Computed values

C6H5FN2 (space group P-1), at 1.5 GPa
functional: r2SCANh
calculated Eg (direct): 4.403 eV

K2Ti4O9 (space group C2/m), -1.2% uniaxial strain along [010]
functional: HSE06
calculated Eg (direct): 4.995 eV
E_strained − E_unstrained: 1.121 meV/atom
axial stress under uniaxial loading (tensile positive): -2.245 GPa
experimental value: unstrained K2Ti4O9 (C2/m): band gap = 3.54 eV (optical absorption edge)

monoclinic Pb₂ZnSnSe₂S₂ (space group Pm)
functional: N12-SX
calculated Eg (direct): 0.682 eV

MgHg3SeSTe2 (space group Cm)
functional: B3PW91
calculated Eg (direct): 0.782 eV

trirutile-type Li₂TiF₆, at 3 GPa
functional: M08-HX
calculated Eg (direct): 10.82 eV

orthorhombic Ge₂H₆O₂S (space group Cmcm)
functional: rVV10
calculated Eg (direct): 2.727 eV

alpha-B₂O₃, started as P3121
functional: HSE06@PBE
calculated Eg (direct): 8.789 eV

trigonal Al₆TeSe₂S₃ (space group P3m1)
functional: HSE06+D3
calculated Eg (direct): 2.036 eV
median optical excitation energy: 6.311 eV

HfO2 (space group Fm-3m), on the lattice of AmO2
functional: HSE06
calculated Eg (direct): 4.850 eV
experimental value: unstrained HfO2 (phase not stated): smallest direct gap = 5.9 eV

BaSrTi2Sn4O12 (space group I4mm), +2% biaxial strain in the (001) plane, other dimensions held
functional: GW (G0W0@HSE06)
calculated Eg (direct): 3.497 eV

PbMgSe2 (space group Pmmn), +4.5% shear strain between [010] and [100]
functional: rev-vdW-DF2
calculated Eg (direct): 1.294 eV

Mg2Cd3ZnS6 (space group P2/m), -3% uniaxial strain along [001]
functional: PBEsol
remark: doubtful: the gap is so narrow that the bands may be crossed or inverted
calculated Eg (direct): 0.806 eV

monoclinic C₂₆H₁₆O₂ (space group P2₁/c), at 1 GPa
functional: SCC-DFTB+LJ (tight binding)
calculated Eg (direct): 2.445 eV

Ca2ScNbO6 (space group P4/mmm)
functional: PBEsol
calculated Eg (direct): 1.370 eV

tetragonal BaTiO₃, +5.4% shear strain between [100] and [001]
functional: r2SCAN
calculated Eg (direct): 2.779 eV
experimental value: unstrained BaTiO3 (tetragonal, P4mm): smallest direct gap = 3.13 eV (single crystal, 298 K, from k^2 extrapolation, optical absorption edge)

orthorhombic CdZn₄S₂Se₃ (space group Imm2), -3% biaxial strain in the (100) plane
functional: BLYP+U
calculated Eg (direct): 1.427 eV

triclinic C₁₁H₁₃ClN₂O (space group P1̄)
functional: HSE06+D3
calculated Eg (direct): 4.169 eV

M-YTaO₄ (space group C2/c)
functional: PBEsol
calculated Eg (direct): 4.080 eV
experimental value: band gap = 5.0 eV (transmittance)

tetragonal NaGaTe₂ (space group P4̄m2), +0.5% biaxial strain in the (001) plane
functional: HLE17
calculated Eg (direct): 0.876 eV

orthorhombic N₂O (space group Pnma)
functional: HSE06+D3
calculated Eg (direct): 7.728 eV

cubic Fr₂KInCl₆ (space group Fm3̄m)
functional: r2SCAN
calculated Eg (direct): 4.265 eV

Zn3STe2 (space group P3m1)
functional: LDA
remark: doubtful: the gap is so narrow that the bands may be crossed or inverted
calculated Eg (direct): 0.130 eV

ZnHg3S4 (space group R3m)
functional: MN15
calculated Eg (direct): 2.165 eV

rhombohedral Sr₂LuIn₃O₈ (space group R3̄m)
functional: r2SCAN+rVV10
calculated Eg (direct): 2.562 eV

trigonal Hf₂ZrS₅Se (space group P3m1)
functional: N12-SX
calculated Eg (direct): 1.987 eV
median optical excitation energy: 5.570 eV

rhombohedral ZnGa₂SnO₆ (space group R3)
functional: DD-r2SCANH
calculated Eg (direct): 4.692 eV
median optical excitation energy: 12.36 eV

cubic BaSrHgGe (space group F4̄3m)
functional: r2SCAN
remark: doubtful: the gap is so narrow that the bands may be crossed or inverted
calculated Eg (direct): 0.495 eV

LaLiF4 (space group P4/mmm)
functional: WC
calculated Eg (direct): 6.802 eV

antifluorite K₂O
functional: LDA
calculated Eg (direct): 3.061 eV

monoclinic C₂₀H₈Cl₄N₂ (space group P2₁/c), at 4 GPa
functional: HSE06+D3(BJ)
calculated Eg (direct): 0.765 eV

InGaAl4Se6 (space group Cm), +2.25% shear strain between [010] and [001]
functional: HSE06+D3
calculated Eg (direct): 2.518 eV
E_strained − E_unstrained: 0.344 meV/atom
shear stress component: 0.192 GPa

orthorhombic Si₂CN₄ (space group Aea2)
functional: PBEsol
calculated Eg (direct): 4.311 eV